| crystal | symmetry | case | experiment | theory | remark | result |
|---|---|---|---|---|---|---|
| Na2Dy3O(BO3)3 | Cm | - | - | HSE06 hybrid DFT | 4f levels left out | calculated band gap 5.21 eV |
| Nb2O4(TeO3) | C2 | - | - | r²SCAN+D4 | - | formation energy -2.34 eV/atom |
| MgRh₂O₄ | Pnma, No. 62 | no spin | - | r2SCAN meta-GGA | - | calculated least direct gap 0.53 eV |
| delafossite CuCoO₂ | - | temperature: 300 | - | Boltzmann equation in r²SCAN | - | mean lattice thermal conductivity in r2SCAN at 300 K 108.1 W/(m K) |
| Na₂HfF₆ | P3̄1m, No. 162 | gap: HSE06, wavelength: 589, thickness: 500 | - | r²SCAN with independent particles and HSE06's gap | - | electronic permittivity by independent particles 2.04 |
| AgSc(CO3)2 | R-3 | - | - | r²SCAN+D4 | - | volume 11.3 Å³/atom |
| BiThN | P4/nmm, No. 129 | - | - | r2SCAN meta-GGA | - | density 10.40 g/cm³; energy above competing phases 42 meV/atom; cohesive energy 5.73 eV/atom; states at Fermi level 0.16 per eV per atom |
| Ca₃Y₆Cu₅Si₅ | P6̄m2, No. 187 | - | - | DFT (PBEsol) | - | net magnetic moment 0.00 μB/atom |
| Na₃AsS₄ | P4̄2₁c, No. 114 | - | - | r2SCAN meta-GGA | - | density 2.56 g/cm³; energy above competing phases -31 meV/atom; cohesive energy 3.17 eV/atom |
| BaLa₂BeO₅ | I4/mcm, No. 140 | - | BaLa2BeO5 (P21/c): volume = 14.01 Å³/atom (diffraction) | DFT (PBEsol) | - | volume 13.7 Å³/atom |
| Ba₂CdSi₂O₇ | P4̄2₁m, No. 113 | - | - | r2SCAN meta-GGA | - | volume 16.2 Å³/atom |
| Na₃PO₄ | Pmn2₁, No. 31 | - | - | r2SCAN meta-GGA | - | volume 13.6 Å³/atom |